First-principles data

Q: What does MACE-MPA-0+D3(BJ) (machine-learned potential) give for ZnS (zinc sulphide) in P63mc (relaxed from P63mc polymorph 1)?
A: The volume is 19.5 Å³/atom.
In experiments on ZnS (10-layer polytype, P63mc), the volume is 19.76 Å³/atom (diffraction).

Task: estimate the vdW-DF-cx result for ZrNbO4 in P-4m2.
Answer: volume 10.8 Å³/atom

Task: estimate the DFT-PBEsol result for WTiO4 in Pmn21 (at 4 GPa).
Answer: volume 10.6 Å³/atom

Task: estimate the DFT-PBE result for TiTa in Cmmm.
Answer: volume 17.7 Å³/atom

Q: What does DFT-PBEsol give for LiLaGeP2 in Pmmm?
A: The volume is 18.8 Å³/atom.

Q: What does PBE+D3(BJ) give for TaSSe in P21/m?
A: The volume is 20.4 Å³/atom.

Q: What does PET-OMat-S (machine-learned potential) give for TiVW2N2 in C2221 (ε_biax = -1% in the (001) plane)?
A: The volume is 11.7 Å³/atom.

Task: estimate the SevenNet-l3i5 (machine-learned potential) result for Bi2PbSnO6 in Pmm2.
Answer: volume 17.4 Å³/atom

Q: What does DFT (r2SCAN) give for hexagonal lanthanum bromide?
A: The volume is 31.8 Å³/atom.
Experimentally, it has a volume of 30.98 Å³/atom (diffraction).

Task: estimate the rigid-ion Morse (force field) result for Li2SiO3 in Cmc21.
Answer: volume 10.0 Å³/atom
Measurements on it find a volume of 9.84 Å³/atom (diffraction).

Task: estimate the PET-OMat-S (machine-learned potential) result for MnFe2Ni in P4mm.
Answer: volume 10.8 Å³/atom

Q: What does DFT (LDA) give for HgZn2SeTe2 in I-4m2?
A: The volume is 26.9 Å³/atom.

Task: estimate the MACE-MPA-0 (machine-learned potential) result for V2CoAu in P4/mmm.
Answer: volume 14.0 Å³/atom

Task: estimate the PW91 result for LiMgAuSn in F-43m.
Answer: volume 18.9 Å³/atom
Experimentally, it has a volume of 16.89 Å³/atom (diffraction).

Task: estimate the DFT (r2SCAN) result for Ba3ZrHf2O9 in P4/mmm.
Answer: volume 14.7 Å³/atom

Task: estimate the DFT-PBEsol result for Li6PBi in P-6m2 (+0.75% biaxial strain in the (0001) plane).
Answer: volume 18.1 Å³/atom